Simulation summary

Calculations on the Ba-Zn-Cd compound Ba3ZnCd2 (P-3m1) with GGA-PBEsol yield an E_form of -0.2 eV atom⁻¹.

With PET-OMAD-S (machine-learned potential), we obtain for Ti2WAl5 (P4/mmm) an E_form of -0.3 eV atom⁻¹.

Calculations on the Ni-Ag-Al compound NiAgAl (I4mm) with GGA-PBE yield a N(E) within ~0.2 eV of EF of 0.388 states/eV per atom and an average Fermi velocity of 7.269 10⁵ m/s.

Calculations on B2 ZrRu (Pm-3m) ((001)-plane biaxial strain: +1.5%) with WC yield a cell volume per atom of 17 Å³/atom. Experiment gives unstrained ZrRu (Pm-3m) a volume of 17.21 Å³/atom (diffraction).